Simulation summary

DFT (PBEsol) gives YMg5Pt (P4/mmm) a net magnetization of 0.00 μB/atom.
QSGW with the vertex predicts that monoclinic Ti2YO5F (Cm) has a QP energy gap at the vertex-corrected QSGW level of 5.94 eV and a smallest direct gap in vertex-corrected quasiparticle self-consistent GW of 6.15 eV.
DFT (PBEsol) predicts that trigonal AuSb8 (P-3m1) (wavelength: 633, thickness: 10) has a CIE 1976 colour parameter b* of 0.00, a CIELAB chroma C*ab of 0.00, a solar absorptance αs (flat surface) of 19 %, a visible light transmittance of a film 10 nm thick of 13 %, a spectral bandwidth of optical hyperbolicity of 0.00 eV and a 633 nm reflectivity contrast between light polarizations of 0 points.
DFT (PBEsol) predicts that cubic CuTe (F-43m) has an ω_log of 6.3 meV, an intrinsic London penetration depth of 42 nm, a clean-limit coherence length of 559 nm, a superconducting gap variation over the Fermi surface of 34 % and a twice the first moment of the Eliashberg function α²F(ω) of 77 meV².
DFT (r2SCAN) predicts that rhombohedral SnCdPt (R-3m) has a mean atomic volume of 21.8 Å3/atom.
DFT (r2SCAN) predicts that orthorhombic CuCsO (Cmcm) has a mean atomic volume of 26.1 Å3/atom. Experiment gives it a volume of 25.60 Å³/atom (diffraction).
DFT (LDA) predicts that Be4AlC3 (R-3m) has an attenuation length at a wavelength of 30.4 nm from time-dependent DFT of 57.0 nm, an attenuation length at a wavelength of 58.4 nm from time-dependent DFT of 10.8 nm, a TDDFT reflectance at 30.4 nm of 0.91 % and a TDDFT reflectance at 58.4 nm of 30.9 %.
r²SCAN+rVV10 predicts that trigonal PtAg2Br6 (P-31m) has an electron effective mass of 0.90 m0.